Computed values

PBE predicts that Co2SiO4 [Pnma] has a ΔE_f of -1.5 eV/atom. When it is measured, the formation enthalpy is -2.19 eV/atom (single crystal, 298 K).
optB88-vdW gives A15 Ti3Ir a ΔE_f of -0.6 eV/atom.
PBEsol gives PtSe2 [P-3m1] a ΔE_f of -0.4 eV/atom.
PBEsol predicts that L12 ErPt3 has a ΔE_f of -1.1 eV/atom. In the lab, it shows a formation enthalpy of -370 kJ/mol (give or take 0.019, by direct synthesis calorimetry).
r²SCAN+D3 gives cubic perovskite calcium zirconium oxide a ΔE_f of -3.4 eV/atom. Measurements on CaZrO3 (perovskite, Pnma) find a formation enthalpy of -1766.9 kJ/mol (298.15 K).
r2SCAN predicts that AgVO2(IO3)2 [No. 56] has a ΔE_f of -0.9 eV/atom.
HSEsol predicts that α-lithium zinc orthophosphate has a ΔE_f of -2.3 eV/atom.
PBE gives SrMgSnSe4 [Fdd2] a ΔE_f of -1.1 eV/atom.
HSEsol predicts that CeRhIn5 [No. 123] has a ΔE_f of -0.7 eV/atom.
r²SCAN0 gives CsCuS6 [No. 2] a ΔE_f of -0.4 eV/atom.
vdW-DF3-opt2 gives rock-salt ThC [Fm-3m] a ΔE_f of -0.4 eV/atom. As measured, it has a formation enthalpy of -125.6 kJ/mol (298 K).
LAK predicts that inverse spinel magnesium thioindate [No. 74] has a ΔE_f of -1.1 eV/atom.
SCAN predicts that KCu3S2 [No. 12] has a ΔE_f of -0.6 eV/atom.
HSE06 gives Cs2CdGe3S8 [P212121] a ΔE_f of -0.8 eV/atom.
B3LYP predicts that TbScO3 [Pnma] has a ΔE_f of -3.9 eV/atom.
optB86b-vdW gives SnGeS3 [P21/c] a ΔE_f of -0.4 eV/atom.
r²SCAN0 gives CsCu2I3 [No. 63] a ΔE_f of -0.9 eV/atom.
r²SCANh predicts that braunite (Mn7SiO12) has a ΔE_f of -2.3 eV/atom. In experiments on Mn7SiO12 (I41/acd), the formation enthalpy is -4261 kJ/mol (braunite, powder, 298.15 K, phase equilibrium with third-law analysis).
HSE06 gives full-Heusler LiPd2Ge a ΔE_f of -0.7 eV/atom.
LDA predicts that RbBa2P5O15 [Pc] has a ΔE_f of -2.8 eV/atom.
LAK predicts that aragonite-type strontium carbonate has a ΔE_f of -2.5 eV/atom. Experimentally, it has a formation enthalpy of -1220.1 kJ/mol (298 K).
optB86b-vdW predicts that antifluorite diberyllium boride has a ΔE_f of 0.0 eV/atom. Experiment gives it a formation enthalpy of -16.7 kcal/mol (298 K).
PBE predicts that theta-Fe4Al13 has a ΔE_f of -0.3 eV/atom.
vdW-DF2 predicts that Ba2GdInSe5 [No. 36] has a ΔE_f of -1.7 eV/atom.
MS2 predicts that LaNi12B6 [No. 36] has a ΔE_f of -0.3 eV/atom.
vdW-DF-cx gives LaIr3 [No. 166] a ΔE_f of -0.5 eV/atom.
revTPSS gives PbAlO(BO3) [No. 62] a ΔE_f of -2.3 eV/atom.
PET-MAD (a learned potential that was trained on r²SCAN), at its own relaxed structure and not DFT's gives Mg2Cu [Fddd] a ΔE_f of -0.1 eV/atom. As measured, Mg2Cu (Fddd) has a formation enthalpy of -28.65 kJ/mol (calorimetry).
vdW-DF-cx predicts that TmNi2B2C (thulium nickel borocarbide) [No. 139] has a ΔE_f of -0.6 eV/atom.
B3LYP predicts that α-Ce3Al has a ΔE_f of -0.3 eV/atom. Experiment gives it a formation enthalpy of -22 kcal/mol (298 K).
PBE gives rutile cobalt difluoride a ΔE_f of -1.7 eV/atom. In the lab, it shows a formation enthalpy of -692 kJ/mol, or -2.391 eV/atom (single crystal, 298 K).
MACE-MPA-0 (a learned potential that was trained on PBE), at its own relaxed structure and not DFT's gives B1 tantalum monocarbide a ΔE_f of -0.6 eV/atom. Experimentally, it has a formation enthalpy of -142.7 kJ/mol, or -0.73936 eV/atom (298.15 K).